Simulation summary

Aurivillius-phase SrBi₂Nb₂O₉ (Cmc2₁) | DFT-HSE06 | net spin moment: 0.0 μB per atom
CuCdAlS₃ (copper cadmium aluminum sulfide) (Cm) | DFT-HSE06 | calculated smallest direct band-gap energy Eg,dir: 1.93 eV
Sr3Ga3N5 (P-1), wavelength: 470, thickness: 400, diameter: 20, bias: 0.8, gap: HSE06, bands: semilocal | AMSET (on r2SCAN's bands) | electron mobility in the photodiode: 156.2 cm²/(V s) | hole drift mobility in the photodiode: 9.8 cm²/(V s)
Sr₃Nb₂O₈ (strontium niobium oxide) (R-3m) | r2SCANh | calculated smallest direct band-gap energy Eg,dir: 5.82 eV | D_calc: 4.72 g/cm³ | decomposition energy ΔEd (compound minus competing phases): 65 meV/atom
AgGaSnS₄ (silver gallium tin sulfide) (I-4) | r2SCAN+rVV10 | bulk modulus: 41 GPa
LaInS₃ (lanthanum indium sulfide) (Pnma) | DFT-r2SCAN | shear elastic modulus: 39 GPa | modulus of elasticity in tension: 101 GPa
CrO(OH) (Pmn2₁) | r2SCAN+U | volume per atom: 8 A^3/atom [experimental value: volume 7.82 Å³/atom (diffraction)]
Sn₂(PO₄)₂(SO₄) (Cc) | r2SCANh | calculated Eg: 5.2 eV
La₂MgNiO₆ (lanthanum magnesium nickel oxide) (R-3) | r2SCAN+U | bulk modulus: 168 GPa
SiS₂ (Fd-3m) | DFT-r2SCAN | lattice contribution to the thermal conductivity at 300 K, maximized over direction (Boltzmann equation, r2SCAN functional): 12.39 W m⁻¹ K⁻¹
PbDy₂Te₄ (lead dysprosium telluride) (P2/m) | DFT-HSE06 (remark: 4f levels left out) | calculated Eg: 1.7 eV
double perovskite Ca₃TeO₆ | r2SCAN+rVV10 | D_calc: 4.44 g/cm³ | decomposition energy ΔEd (compound minus competing phases): -75 meV/atom | cohesive energy (E_coh): 5.31 eV atom⁻¹
Ni3RhGa4 (R3), (01-12) surface, no spin | DFT-PBEsol | surface formation energy: 1.7 J/m2
ordered Mg₀.₈Zn₀.₂Se(1 0 -1) (P2₁) | DFT-r2SCAN | surface formation energy: 0.5 J/m2
Pr₄SiTe₃ (I4/mmm) | r2SCAN+rVV10 | volume per atom: 32 A^3/atom
intermetallic SrPd₂Bi₂(1 0 3) (P2₁/m) | r2SCAN+rVV10 | surface formation energy: 0.8 J/m2